When B2 HfRu (space group Pm-3m) is calculated with SevenNet-0 (machine-learned potential), the V/N is 17.1 Å3/atom. Experiment gives it a volume of 16.77 Å³/atom (diffraction). We ran WC on tetragonal NiZn3 (space group P4/mmm) (keeping the NiCu3 lattice) and found that its D(E) averaged from about 0.2 eV below to about 0.2 eV above E_F is 0.380 states/eV per atom.